Calculated properties

HSE06@PBE run on KMgBi(100) slab (space group P4/nmm), 9.7 Å slab finished: calculated band gap = 1.0 eV [observed: bulk KMgBi (P4/nmm): band gap 0.02 eV (single crystal, 5.2 K, scanning tunnelling spectroscopy)]
PBE run on reidite (ZrSiO4), (001) face, 10.6 Å slab finished: calculated band gap = 4.0 eV [observed: bulk ZrSiO4 (phase not stated): band gap 6.5 eV]
PBEsol run on ordered Mg0.5Zn0.5O (space group P4/mmm) finished: calculated band gap = 1.6 eV [observed: Mg0.5Zn0.5O (alloy): band gap 4.5 eV (film, metastable solid solution)]
r²SCAN run on NbO, slab model of the (110) surface, thickness ≈ 8 Å, Sb substituted for the outermost Nb finished: calculated band gap = 0.0 eV